{"compound": "Pb7S6Se", "space_group": "C2/m", "method": "CHGNet 0.3.0 (machine-learned potential)", "volume [Å³/atom]": 27.6}
{"compound": "rhombohedral BaO6Sc2Sn", "space_group": "R32", "method": "rigid-ion Morse (force field)", "volume [Å³/atom]": 13.2}
{"compound": "orthorhombic SbZn", "system": "under an applied pressure of 6 GPa", "method": "PBEsol", "volume [Å³/atom]": 21.8, "observed": "SbZn (Pbca) at ambient pressure: volume 24.41 Å³/atom (diffraction)"}
{"compound": "trigonal AlInP2", "space_group": "P3m1", "method": "PBEsol", "volume [Å³/atom]": 22.8}
{"compound": "monoclinic Ge2Pb2Se3Te3", "space_group": "Cm", "system": "(001) biaxial strain, ε = -1.5%", "method": "rVV10", "volume [Å³/atom]": 29.4}
{"compound": "orthorhombic Ge3Si11", "space_group": "Imm2", "system": "uniaxial strain ε = +3% along [100]", "method": "Tersoff (force field)", "volume [Å³/atom]": 20.9}
{"compound": "wurtzite AlAs", "space_group": "P6_3mc", "system": "(10-10) biaxial strain, ε = -3%", "method": "MS2", "volume [Å³/atom]": 22.1, "observed": "unstrained AlAs (F-43m): volume 22.67 Å³/atom (diffraction)"}
{"compound": "PdTe2", "space_group": "P-3m1", "system": "at 8 GPa", "method": "r²SCAN", "volume [Å³/atom]": 22.6, "observed": "PdTe2 (P-3m1) at ambient pressure: volume 23.90 Å³/atom (113 K, diffraction)"}
{"compound": "trigonal S3SeW2", "space_group": "P3m1", "system": "under an applied pressure of 1.5 GPa", "method": "r2SCAN+D3(BJ)", "volume [Å³/atom]": 18.0}
{"compound": "NaSb", "space_group": "P4/mmm", "method": "revPBE", "volume [Å³/atom]": 27.8, "observed": "NaSb (P21/c): volume 29.80 Å³/atom (diffraction)"}
{"compound": "monoclinic FeLiO8S2", "space_group": "P2_1", "method": "PBE+U", "volume [Å³/atom]": 11.8}
{"compound": "trigonal AlGaN2", "space_group": "P3m1", "system": "uniaxial strain ε = +0.75% along [0001]", "method": "PET-OMat-S (machine-learned potential)", "volume [Å³/atom]": 11.2}
{"compound": "orthorhombic Si4TaTiZr2", "space_group": "Pmm2", "method": "PBEsol", "volume [Å³/atom]": 16.2}
{"compound": "orthorhombic NbO8TiV2", "space_group": "Cmm2", "system": "uniaxial strain ε = -1% along [001]", "method": "PET-OMat-S (machine-learned potential)", "volume [Å³/atom]": 11.0}
{"compound": "trigonal C4Nb3Ti3", "space_group": "P-3m1", "system": "under an applied pressure of 10 GPa", "method": "MACE-MPA-0 (machine-learned potential)", "volume [Å³/atom]": 12.4}
{"compound": "β-Ge3N4", "space_group": "P63/m", "system": "started as P63/m", "method": "SevenNet-l3i5+D3(BJ) (machine-learned potential)", "volume [Å³/atom]": 12.5}
{"compound": "hexagonal Al3C4Ta2", "space_group": "P6_3/mmc", "system": "under an applied pressure of 10 GPa", "method": "r²SCAN", "volume [Å³/atom]": 10.7}
{"compound": "rock-salt TiN", "space_group": "Fm-3m", "system": "-1% uniaxial strain along [001]", "method": "LDA", "volume [Å³/atom]": 9.0, "observed": "unstrained TiN (Fm-3m): volume 9.51 Å³/atom (diffraction)"}
{"compound": "PdPtTe2", "space_group": "P-3m1", "method": "PET-OMAD-S (machine-learned potential)", "volume [Å³/atom]": 21.4}
{"compound": "rhombohedral Co3GePdSi3", "space_group": "R3", "system": "uniaxial strain ε = -2.4% along [0001]", "method": "PBE", "volume [Å³/atom]": 12.0}
{"compound": "cubic Cl6Cs2Ti", "space_group": "Fm-3m", "method": "PBEsol", "volume [Å³/atom]": 29.3, "observed": "volume 29.64 Å³/atom (diffraction)"}
{"compound": "trigonal C2HfSiV2", "space_group": "P3m1", "system": "(0001) biaxial strain, ε = -2.4%", "method": "PET-OMat-S (machine-learned potential)", "volume [Å³/atom]": 11.7}
{"compound": "orthorhombic GeNi2Si", "space_group": "Pmn2_1", "system": "(010) biaxial strain, ε = +2%", "method": "PET-OMat-S (machine-learned potential)", "volume [Å³/atom]": 13.1}
{"compound": "rhombohedral N2PbTi", "space_group": "R-3m", "system": "under an applied pressure of 2 GPa", "method": "PET-OMat-S (machine-learned potential)", "volume [Å³/atom]": 13.1}